Calculations on coesite (O2Si) (C2/c, No. 15) (+0.8% biaxial strain in the (010) plane) with hybrid DFT (HSE06) yield a lattice parameter a of 7.250 Å, a b of 12.37 Å, a c-axis length of 7.236 Å, a mass per unit volume of 2.837 g/cm³, an avg. NN distance rNN of 1.613 Å and a distance from silicon to the closest atom in its first coordination shell of 1.605 Å. When O2Si (C2/c) is measured, a = 7.146, b = 12.392, c = 7.178 Å (single crystal, single-crystal X-ray diffraction, on the paper's own axes). When unstrained O2Si (α tridymite, C2/c) is measured, the density is 2.27 g/cm³.
Calculations on Ru (Fm-3m) with DFT (r2SCAN) yield a lattice parameter a of 3.785 Å, a mass per unit volume of 12.38 g/cm³, an avg. NN distance rNN of 2.677 Å, a distance from ruthenium to the closest atom in its first coordination shell of 2.677 Å and a longest Ru bond length in the first coordination shell of 2.677 Å. As measured, Ru (hexagonal, P63/mmc) has a density of 12.41 g/cm³ (293 K).
Calculations on Na2SiMoN4 (I-4) (+1.5% biaxial strain in the (001) plane) with hybrid DFT (HSE06) yield a lattice parameter a of 5.246 Å, a c-axis length of 7.951 Å, a mass per unit volume of 3.430 g/cm³, an avg. NN distance rNN of 1.948 Å, a distance from molybdenum to the closest atom in its first coordination shell of 1.837 Å and a longest Mo bond length in the first coordination shell of 1.837 Å.
With DFT (r2SCAN), we obtain for AsC2Hf4Se (P-6m2, No. 187) a lattice parameter a of 3.427 Å, a c-axis length of 12.39 Å, a mass per unit volume of 11.75 g/cm³ and an avg. NN distance rNN of 2.418 Å.
Calculations on Ta2Co3NiSi6 (R3m) (at 6 GPa) with DFT (r2SCAN) yield a lattice parameter a of 3.790 Å, a c-axis length of 38.78 Å, a mass per unit volume of 7.910 g/cm³, an avg. NN distance rNN of 2.291 Å, a distance from nickel to the closest atom in its first coordination shell of 2.318 Å and a longest Ni bond length in the first coordination shell of 2.328 Å.
With DFT (r2SCAN), we obtain for PdPt2RhSc4 (R-3m, No. 166) a lattice parameter a of 4.627 Å, a c-axis length of 22.68 Å, a mass per unit volume of 9.235 g/cm³ and an avg. NN distance rNN of 2.808 Å.
With DFT (r2SCAN), we obtain for GeMo3Si5 (I4mm, No. 107) (-1% biaxial strain in the (110) plane) a lattice parameter a of 3.213 Å, a c-axis length of 23.43 Å, a mass per unit volume of 6.881 g/cm³, an avg. NN distance rNN of 2.570 Å, a distance from molybdenum to the closest atom in its first coordination shell of 2.580 Å and a longest Mo bond length in the first coordination shell of 2.724 Å.
Calculations on Al2As3Ga2N (P-4m2, No. 115) with DFT (r2SCAN) yield a lattice parameter a of 3.817 Å, a c-axis length of 10.70 Å, a mass per unit volume of 4.603 g/cm³, an avg. NN distance rNN of 2.302 Å, a distance from arsenic to the closest atom in its first coordination shell of 2.407 Å and a longest As bond length in the first coordination shell of 2.418 Å.
Calculations on Nb11W (Immm, No. 71) (at 10 GPa) with DFT (r2SCAN) yield a lattice parameter a of 4.577 Å, a b of 9.140 Å, a c-axis length of 9.721 Å, a mass per unit volume of 9.848 g/cm³, an avg. NN distance rNN of 2.780 Å and a distance from tungsten to the closest atom in its first coordination shell of 2.766 Å.
With DFT (PBEsol), we obtain for As2CdCoMgO8 (P1, No. 1) (+1.6% biaxial strain in the (001) plane) a lattice parameter a of 5.359 Å, a b of 5.363 Å, a c-axis length of 6.730 Å, a mass per unit volume of 4.657 g/cm³, an avg. NN distance rNN of 1.794 Å and a distance from magnesium to the closest atom in its first coordination shell of 1.981 Å.
With DFT (r2SCAN), we obtain for Ag3AuZn (Cm, No. 8) (Cm order with 100% unlike pairs) (remark: doubtful: the k-mesh, or the interpolation on it, may be too coarse) a lattice parameter a of 8.880 Å and a c-axis length of 6.263 Å.
Calculations on Hf2RhV3 (R-3m, No. 166) with DFT (r2SCAN) yield a lattice parameter a of 5.132 Å, a c-axis length of 12.71 Å, a mass per unit volume of 10.52 g/cm³ and an avg. NN distance rNN of 2.717 Å.
Calculations on Cu4Zn5 (I4/mmm, No. 139) (-1% biaxial strain in the (001) plane) with DFT (r2SCAN) yield a lattice parameter a of 8.066 Å, a c-axis length of 3.499 Å, a mass per unit volume of 8.478 g/cm³, an avg. NN distance rNN of 2.563 Å, a distance from zinc to the closest atom in its first coordination shell of 2.559 Å and a longest Zn bond length in the first coordination shell of 2.783 Å.
Calculations on GaMnV (I4mm, No. 107) with DFT (PBEsol) yield a lattice parameter a of 2.962 Å, a c-axis length of 8.428 Å, a mass per unit volume of 7.889 g/cm³ and an avg. NN distance rNN of 2.450 Å.
With DFT (r2SCAN), we obtain for OsPt3Si4Y2 (P-4m2, No. 115) a lattice parameter a of 4.127 Å, a c-axis length of 9.925 Å, a mass per unit volume of 10.47 g/cm³, an avg. NN distance rNN of 2.564 Å, a distance from silicon to the closest atom in its first coordination shell of 2.408 Å and a longest Si bond length in the first coordination shell of 2.434 Å.
Calculations on As4CdGe2Mg (P1, No. 1) with DFT (r2SCAN) yield a lattice parameter a of 7.009 Å, a b of 7.017 Å, a c-axis length of 13.35 Å, a mass per unit volume of 4.840 g/cm³ and an avg. NN distance rNN of 2.488 Å.